{"formula": "LiTaPtHg", "sg": "F-43m", "case": "on the lattice of LiTaPtZn", "xc": "r²SCAN", "average nearest-neighbor distance [Å]": 2.658, "Hg-site bond length averaged over the 8 nearest neighbours [Å]": 2.658}
{"formula": "Zn2Cd3S3Se2", "sg": "R3m", "xc": "r²SCAN+D4", "remark": "doubtful: it includes the strain energy of another functional's geometry", "formation energy per atom [eV atom⁻¹]": -0.82}
{"formula": "Ba2AuAs", "sg": "R3m", "xc": "PBEsol", "remark": "doubtful", "orientationally averaged effective hole mass (harmonic average) [m0]": 1.460}
{"formula": "ferroelectric LiTaO3", "case": "+1.6% biaxial strain in the (10-10) plane, other dimensions held", "experimental value": "unstrained LiTaO3 (R3c): smallest direct gap 4.9 eV (298 K)", "xc": "TASK", "computed Eg (direct) [eV]": 4.832}
{"formula": "MgHgSn2AsP3", "sg": "P1", "xc": "SCAN", "remark": "doubtful: it includes the strain energy of another functional's geometry", "ΔH_mix relative to MgHgSn2As4 (I-4) and MgHgSn2P4 (I-4) [meV per atom]": 2.112}
{"formula": "Ga5PN2Sb2", "sg": "R3m", "xc": "WC", "density of states within about 0.2 eV of the Fermi energy [states/eV per atom]": 0.233}
{"formula": "Zr4CO3", "sg": "P2/m", "case": "on the lattice of Zr4CN3", "xc": "PBEsol", "electron-phonon coupling parameter": 0.530, "average distance an electron travels between collisions at room temperature [nm]": 4.568}
{"formula": "layered perovskite Sr2TiO4", "experimental value": "band gap 3.25 eV (powder, photoelectrochemical photocurrent spectrum)", "xc": "PBEsol+U", "computed E_gap [eV]": 2.43}
{"formula": "Sn2SiC", "sg": "P3m1", "xc": "optPBE-vdW", "volume per atom [Å³/atom]": 20.2}
{"formula": "WGe2", "sg": "Fddd", "xc": "MS2", "volume per atom [Å³/atom]": 14.9}
{"formula": "Nb3Ru4Cu", "sg": "I4/mmm", "xc": "MACE-MPA-0 (machine-learned potential)", "volume per atom [Å³/atom]": 15.4}
{"formula": "In2BP3", "sg": "I-4m2", "xc": "PET-MAD-S 1.6 (machine-learned potential)", "remark": "without LO-TO splitting", "ω_max(Γ) [cm-1]": 619}
{"formula": "Ca3In6BiSb2", "sg": "C2/m", "xc": "r²SCAN", "density of states within about 0.4 eV of the Fermi energy [states/eV per atom]": 0.382}
{"formula": "AlB4N5", "sg": "R3m", "case": "at 5 GPa", "xc": "HSE06", "computed Eg (direct) [eV]": 5.501}
{"formula": "Li4RaSb2", "sg": "R-3m", "xc": "PET-MAD-S 1.6 (machine-learned potential)", "lowest optical phonon frequency at Γ (imaginary shown as negative) [cm-1]": 45.10}
{"formula": "MgGeP2O8", "sg": "C2/m", "case": "+2% uniaxial strain along [001], other dimensions held", "xc": "PBEsol", "lowest optical phonon frequency at Γ (imaginary shown as negative) [cm-1]": 128.3, "average electronic part of the relative permittivity": 3.099, "orientationally averaged refractive index in the long-wavelength limit": 1.760}
{"formula": "Ba3CaFeRuO9", "sg": "P3m1", "xc": "PBEsol", "remark": "doubtful", "K0 [GPa]": 129}
{"formula": "BeZn3S4", "sg": "P3m1", "xc": "PBEsol", "K0 [GPa]": 82}
{"formula": "Sc3TaO", "sg": "Pm-3m", "xc": "MACE-MPA-0 (machine-learned potential)", "formation energy per atom [eV atom⁻¹]": -1.06}
{"formula": "Ca3La3As2PS3", "sg": "Cm", "xc": "PBEsol", "remark": "doubtful", "static dielectric constant ε0": 23.0}
{"formula": "Fe3Mo3Pt2", "sg": "R32", "xc": "PBEsol", "density of states within about 0.2 eV of the Fermi energy [states/eV per atom]": 1.015, "spin polarisation of the electronic states near the Fermi level [%]": -15.07, "isotropic shear modulus μ (Hill approximation) [GPa]": 77.10, "isotropic Young's modulus in the Voigt–Reuss–Hill (VRH) scheme [GPa]": 207.9, "C11 [GPa]": 342.3, "C12 [GPa]": 181.3}
{"formula": "Ti5VCN5", "sg": "P3m1", "xc": "r²SCAN+D3(BJ)-ATM", "formation energy per atom [eV atom⁻¹]": -1.73}
{"formula": "Mg3Pd2Cu", "sg": "P4/mmm", "xc": "r²SCAN", "remark": "doubtful", "basal-plane Drude plasma energy ħω_p [eV]": 7.015}
{"formula": "SrZnWO5", "sg": "C2/c", "xc": "r²SCAN+D3(BJ)-ATM", "remark": "doubtful", "me* [m0]": 1.21}